Experiment gives Ga2Te5 (I4/m) a smallest direct gap of 1.36 eV (film, optical absorption corrected for scattering). According to HSE06+D3, Ga2Te5 [C2/m] has a calculated minimum direct band gap of 1.358 eV. According to DFT (PBEsol), the (0 0 1) surface of BiInAg [Immm] (film thickness 17.6 Å) has a work function Φ of 4.31 eV.